V2O5 [P4/n]
functional: r2SCAN
remark: without LO-TO splitting
highest optical phonon frequency at Γ: 1032 cm-1
observed: V2O5 (Pmmn): highest zone-centre phonon = 992 cm⁻¹ (Raman spectroscopy)